First-principles data

monoclinic hafnium germanate (P2$_{1}$/m, no. 11) / DFT (LDA) / average electron effective mass: 0.50 m0
Mn6CuAlC2 (P4/mmm) / DFT-PBEsol / length of lattice vector a: 3.764 angstrom / cell parameter along the c axis: 7.558 angstrom
MnFeP2S6 (C2), sheet, 1 layer / rev-vdW-DF2 / average distance from each atom to its closest neighbor: 2.143 angstrom / geometric thickness (center to center of the outermost atoms): 3.156 angstrom / length of lattice vector a: 5.912 angstrom
trigonal Al1 As1 In1 Sb1 (P3m1, no. 156), $\mathrm{Pb_{In}}$ defect, 1 of 9 replaced / DFT-PBE (remark: doubtful: it includes the strain energy of another functional's geometry) / energy of substitution: 0.9 eV
hafnium disulfide, $\mathrm{I_{S}}$ defect in a sheet, 1 of 24 replaced / DFT (LDA) (remark: doubtful: it includes the strain energy of another functional's geometry) / energy of substitution: 0.4 eV
tetragonal As2 Ga2 In1 P1(100) slab (I$\bar{4}$m2, no. 119), 4.0-Å-thick slab / DFT-PBEsol / electron affinity χ: 3.9 eV
cubic In3 K1(110) slab (Fm$\bar{3}$m, no. 225), 10.7-Å-thick slab / DFT-PBEsol (remark: doubtful) / density of states N(E) averaged over approximately E$_{F}$ ± 0.2 eV: 0.482 states/eV per atom
trigonal Ga1 In5 N6(10$\bar{1}$0) slab (P31m, no. 157), 15.6-Å-thick slab / hybrid DFT (HSE06) / E$_{vac}$ − E$_{VBM}$: 5.7 eV
griceite (lithium fluoride) / HSE06@PBE / calculated maximum bandgap in the neighbourhood of the Fermi energy: 11.05 eV / calculated energy gap between occupied and unoccupied states: 11.05 eV [experimental value: band gap = 13.6 eV (NaCl structure)]
C49-titanium disilicide(001) slab, 5.3-Å-thick slab / DFT (LDA) / density of states N(E) averaged over approximately E$_{F}$ ± 0.2 eV: 0.468 states/eV per atom
chalcopyrite AgInSe2 (I-42d), (110) surface, 12.9 Å film / r²SCAN+D3(BJ)-ATM / E$_{vac}$ − E$_{VBM}$: 5.8 eV
rock-salt RbBr (Fm-3m), S substituting for Br, 25% S / HSE06+D3(BJ) / total spin moment per cell: 1 μ_B
TiB (Pnma), (010) surface, 4.6 Å film / DFT-PBEsol / workfunction: 3.9 eV
tetragonal Mg2 N4 Si1 Sn1(100) slab (I$\bar{4}$, no. 82), 9.5-Å-thick slab / PBE+D3 / electron affinity χ: 5.1 eV
lithium thioindate, thin film exposing the (11$\bar{2}$0) face, with a thickness of about 8 Å, orientation given in the ordered crystal's own axes / DFT (r2SCAN) / E$_{vac}$ − E$_{VBM}$: 6.7 eV
orthorhombic Ge1 Ni1 Pt1 Si1(100) slab (Pmn2$_{1}$, no. 31), 7.1-Å-thick slab / DFT-PBEsol / average distance from each atom to its closest neighbor: 2.333 angstrom / slab thickness between the outermost nuclei: 5.396 angstrom / minimum nearest-neighbour distance: 2.259 angstrom
orthorhombic C2 Hf3 N2 Zr1 (Pmm2, no. 25), $\mathrm{Va_{N}}^{×}$ defect (next to 6 Hf), vs. pure elements, 32 atoms/cell / DFT (r2SCAN) / defect formation enthalpy ΔH$_{f}$: 4.1 eV
monoclinic magnesium metasilicate(100) slab (C2/m, no. 12), 20.7-Å-thick slab / SevenNet-l3i5 (machine-learned potential) / surface energy γ: 0.9 J/m²
hexagonal Mo3 N4 Ti1 (P$\bar{6}$m2, no. 187), $\mathrm{Va_{N}}^{×}$ defect (next to 6 Mo), +1.5% biaxial (0001) strain, 32-atom supercell, elemental reference states / MACE-MPA-0 (machine-learned potential) / defect formation enthalpy ΔH$_{f}$: 1.4 eV
monoclinic ordered In$_{0.5}$Ga$_{0.5}$N (Cm, no. 8), $\mathrm{Si_{Ga}}$ defect (site 2 of 3), 1 of 9 replaced / DFT-PBE (remark: doubtful: it includes the strain energy of another functional's geometry) / energy of substitution: -0.7 eV
trigonal ordered Ga$_{0.5}$Al$_{0.5}$N(11$\bar{2}$0) slab (P3m1, no. 156), 9.4-Å-thick slab / SCAN / calculated direct band gap: 2.704 eV
wurtzite AlN (P63mc), Cd substituting for Al, 1 in 36 / DFT-PBEsol / total spin moment per cell: 1 μ_B / highest spin moment of any atom: 0.142 μ_B
monoclinic Mo1 S3 Se3 W2 (Cm, no. 8), 2D form, number of layers: 1 / optB86b-vdW / calculated electronic band gap: 1.7 eV
trigonal Se1 Te1 Zr1 (P3m1, no. 156), 2D form, number of layers: 1 / PBE+SOC / density of states N(E) averaged over approximately E$_{F}$ ± 0.2 eV: 0.262 states/eV per atom
PtPdSi (F-43m), Ag substituting for Pd, 1 in 8 / DFT-PBE / length of lattice vector a: 5.750 angstrom / average of the 4 shortest interatomic distances from the doping site: 2.548 angstrom / atomic volume change ΔΩ/Ω$_{0}$: 1.014 %
nickel, thin film exposing the (111) face, thickness of about 10 Å, with substitution of the outermost Ni by Ag / DFT-PBE / density of states N(E) averaged over approximately E$_{F}$ ± 0.2 eV: 1.177 states/eV per atom / spin polarisation in the vicinity of the Fermi level: -69.64 % / highest spin moment of any atom: 0.729 μ_B
Li7AgAuN3 (R3m) / revPBE+D3 (remark: doubtful: it includes the strain energy of another functional's geometry) / ΔE$_{mix}$ vs. R$\bar{3}$m Li$_{7}$Ag$_{2}$N$_{3}$ and R$\bar{3}$m Li$_{7}$Au$_{2}$N$_{3}$: -1.778 meV per atom
Na3Cr3GeO8 (P2/m), neutral H interstitial, 30-atom cell / DFT-PBE / total spin moment per cell: 5 μ_B / highest spin moment of any atom: 3.611 μ_B
rocksalt scandium phosphide (Fm$\bar{3}$m, no. 225) / DFT (r2SCAN) / average volume per atom: 19 Å^3/atom [experimental value: volume = 18.74 Å³/atom (diffraction)]
orthorhombic In3 P1 Sb2(010) slab (Imm2, no. 44), 13.4-Å-thick slab / DFT-PBE / E$_{vac}$ − E$_{VBM}$: 4.6 eV
CdZn2In2O6 (R3m), Mg substituting for Zn (site 1 of 2), 1 in 8 / hybrid DFT (HSE06) / calculated maximum bandgap in the neighbourhood of the Fermi energy: 1.984 eV / calculated energy gap between occupied and unoccupied states: 1.984 eV
rhombohedral Ca3 Co1 O6 Ti1 (R$\bar{3}$c, no. 167) / DFT-PBEsol / magnetization M: 0.3 μ_B/atom